Computed values

Zr<sub>3</sub>SeTe<sub>5</sub> in P3m1, #156 was studied in rVV10, where its density of states within about 0.2 eV of the Fermi level equals 0.297 states/eV per atom, its shear modulus (Hill average) equals 19.06 GPa, its Young's modulus (Hill average) equals 47.26 GPa, its elastic constant C11 equals 71.82 GPa, its elastic constant C12 equals 16.79 GPa and its elastic constant C13 equals 14.94 GPa.
Sc<sub>3</sub>Au<sub>2</sub>Rh in P4/mmm, #123 was studied in DFT (PBEsol), where its bulk modulus equals 127 GPa.
NiSb<sub>2</sub> in Pnnm, #58 was studied in SCAN (remark: doubtful: it includes the strain energy of another functional's geometry), where its formation energy equals -0.23 eV per atom. Experiment gives NiSb2 (Pnnm) a formation enthalpy of -74.1 kJ/mol (ε).
Within SevenNet-l3i5 (machine-learned potential), YAg2Zn2 in I4/mmm is found to have a volume of 19.9 Å³ per atom.
Within SOGGA, GaAlBiSb in Cc, #9 (+4.5% shear strain between [001] and [010]) is found to have a lowest optical phonon at the zone centre (negative if imaginary) of 37.20 cm⁻¹.
Within DFT-LDA, Cs<sub>2</sub>HgClBr<sub>3</sub> in Immm, #71 (-0.5% biaxial strain in the (100) plane) is found to have an energy relative to the unstrained cell of 0.270 meV/atom and a mean in-plane stress, positive in tension of -0.244 GPa.
Within r2SCAN meta-GGA, TiO<sub>2</sub> in Pna2<sub>1</sub>, #33 (-1% uniaxial strain along [010]) is found to have a mean electronic relative permittivity of 2.985 and a long-wavelength refractive index (mean over directions) of 1.728. Experiment gives unstrained TiO2 (phase not stated) a refractive index of 2.58. Experiment gives unstrained TiO2 (rutile, P42/mnm) an electronic permittivity of 7 (single crystal, direction not clearly stated).
Within HSE06 hybrid DFT, Ba₂MnH₇ in Cm, monoclinic is found to have a calculated band gap of 2.72 eV.
BeZn<sub>2</sub>Ge<sub>3</sub>As<sub>6</sub> in C2, #5 was studied in HSEsol (remark: doubtful), where its calculated smallest direct gap equals 0.575 eV.
Within r2SCAN meta-GGA, Rb<sub>3</sub>NaI<sub>4</sub> in Cmmm, #65 is found to have a static dielectric constant of 6.8.
Within r2SCAN+D3(BJ), 1T-SnSe<sub>2</sub> in P-3m1, #164 (at 1 GPa) (remark: without LO-TO splitting) is found to have a highest zone-center phonon of 252 cm⁻¹.
MnCr<sub>2</sub>SnO<sub>6</sub> in R3, #146 was studied in HISS, where its largest spin moment on one atom equals 4.374 μB.
ZnAlAsS in R3m (+2% biaxial strain in the (10-10) plane) was studied in HSE06 hybrid DFT, where its calculated band gap equals 2.00 eV.
PtNiSi in P3m1, #156 was studied in DFT (PBEsol) (remark: without LO-TO splitting), where its highest zone-center phonon equals 386 cm⁻¹.
3R-NbSe<sub>2</sub> (-0.5% uniaxial strain along [11-20]) was studied in rVV10, where its volume equals 22.8 Å³ per atom. As measured, unstrained NbSe2 (R3m) has a volume of 21.62 Å³/atom (diffraction).
Within MACE-MPA-0 (machine-learned potential), PdAgO<sub>2</sub> in Pmmm, #47 (-1% biaxial strain in the (001) plane) (remark: without LO-TO splitting) is found to have a highest zone-center phonon of 478 cm⁻¹.
Within TM, TiPtIn in P6<sub>3</sub>/mmc, #194 is found to have a calculated band gap of 0.00 eV.
Ti<sub>3</sub>Zn in Pm-3n, #223 was studied in r2SCAN+D3(BJ)-ATM, where its volume equals 15.7 Å³ per atom.
Within PET-OMAD-S (machine-learned potential), Cs2KInBrCl3 in Pm is found to have a volume of 36.6 Å³ per atom.
MgB<sub>2</sub>C<sub>2</sub> in I4/mcm, #140 was studied in DFT-LDA, where its lowest optical phonon at the zone centre (negative if imaginary) equals 74.16 cm⁻¹.
Within TASK, Sr<sub>3</sub>PBr<sub>3</sub> in Pm-3m, #221 is found to have a calculated smallest direct gap of 2.809 eV.
Within r2SCAN+rVV10, Rb<sub>4</sub>RuO<sub>4</sub> in C2/m, #12 (remark: doubtful) is found to have a hole mass (harmonic mean over directions) of 5.671 m_e.
TiTa2Nb3N6 in P3m1 was studied in PET-OMat-S (machine-learned potential), where its volume equals 10.9 Å³ per atom.
Within DFT (PBEsol), LiCuHgSnS<sub>4</sub> in I-4, #82 is found to have an elastic Debye temperature of 239.7 K.
Ag<sub>4</sub>Ge<sub>2</sub>Te<sub>5</sub>S in Cm, #8 was studied in DFT (PBEsol), where its formation energy equals -0.03 eV per atom.
Nb<sub>2</sub>TiMo<sub>4</sub> in R3m, #160 was studied in SevenNet-l3i5 (machine-learned potential), where its shear modulus (Hill average) equals 37.40 GPa, its Young's modulus (Hill average) equals 105.9 GPa, its elastic constant C11 equals 261.4 GPa, its elastic constant C12 equals 190.6 GPa, its elastic constant C13 equals 180.5 GPa and its elastic constant C33 equals 256.6 GPa.
Within DFT (PBEsol), GaAl<sub>2</sub>PBi<sub>2</sub> in P3m1, #156 is found to have a density of states within about 0.2 eV of the Fermi level of 0.096 states/eV per atom, a shear modulus (Hill average) of 24.17 GPa, a Young's modulus (Hill average) of 62.38 GPa, an elastic constant C11 of 81.98 GPa, an elastic constant C12 of 35.07 GPa and an elastic constant C13 of 27.58 GPa.
Within PET-OMat-S (machine-learned potential), MoTaAlC in P63mc is found to have a bulk modulus of 177 GPa.
Within N12-SX, SiC<sub>2</sub>P<sub>4</sub> in Pn-3m, #224 is found to have a calculated band gap of 0.00 eV.
CdHgZn5Se7 in R3m was studied in MACE-MPA-0+D3(BJ) (machine-learned potential), where its formation energy equals -0.58 eV per atom.
BeCd<sub>3</sub>Te<sub>4</sub> in Cm, #8 was studied in r2SCAN-L, where its formation energy equals -0.47 eV per atom.
Within TPSS, Pb3ZnSTe3 in R3m is found to have a calculated smallest direct gap of 0.583 eV.